Computed values

We ran LDA on Mo3 Nb1 Ta1 Ti1 (space group Cmm2) (+0.75% shear, axes [001] and [010]) and found that its theoretical bandgap is 0.00 eV. In experiments on unstrained PbTe (Fm-3m), the band gap is 0.31 eV (direct). When rocksalt lead monotelluride (space group Fm-3m) (biaxially strained by -1% in the (110) plane) is calculated with LDA, the theoretical bandgap is 0.61 eV. We ran GGA-PBEsol on Ba2 Nb1 O6 Zr1 (space group P4/mmm) (constrained to the Sr2ZrNbO6 lattice) and found that its theoretical bandgap is 0.00 eV. When Li2 O6 Sb1 Ta1 (space group R3) (+1.5% shear, axes [0001] and [11-20]) is calculated with GGA-PBEsol, the theoretical bandgap is 3.07 eV. When Cd3SeTe2 (space group P3m1) is calculated with PBE+D3(BJ), the theoretical bandgap is 0.31 eV. Experimentally, PbSnO3 (Fd-3m) has a band gap of 2.8 eV (powder, UV-vis diffuse reflectance). When cubic perovskite PbSnO3 (space group Pm-3m) is calculated with RPBE, the theoretical bandgap is 0.26 eV. We ran PBEsol0 on a sheet of Sb6SSe4Te4 and found that its theoretical bandgap is 1.51 eV. Measurements on unstrained TiO2 (rutile, P42/mnm) find a band gap of 3.0 eV (bulk). When rutile (titanium(IV) oxide) (-1.6% [001] uniaxial strain) is calculated with r2SCANh, the theoretical bandgap is 3.06 eV. We ran GFN1-xTB (tight binding) on HfSi4C5 (space group P3m1) and found that its theoretical bandgap is 1.25 eV. Experiment gives unstrained In2Ge2O7 (C2/m) a band gap of 4.43 eV. When cubic indium digermanate (biaxially strained by -0.5% in the (110) plane) is calculated with PBEsol0, the theoretical bandgap is 3.78 eV. We ran HSE on Pb2ZrTiO6 (space group R3m) and found that its theoretical bandgap is 4.04 eV. As measured, unstrained CuAl0.5Ga0.5O2 (alloy, R-3m) has a band gap of 2.84 eV (optical absorption). We ran WC on ordered CuAl0.5Ga0.5O2 (space group P-3m1) (biaxially strained by -0.8% in the (10-10) plane) and found that its theoretical bandgap is 1.27 eV.